First-principles data

Compound  Symmetry  lab value  Functional  Remark  Result
Fe3O4  Fd-3m  volume = 10.56 Å³/atom (diffraction)  CHGNet 0.3.0 (machine-learned potential)  -  volume 11.4 A^3/atom
GaAl11  Amm2  -  PET-MAD-S 1.6 (machine-learned potential)  without LO-TO splitting  ω_max(Γ) 330 cm^-1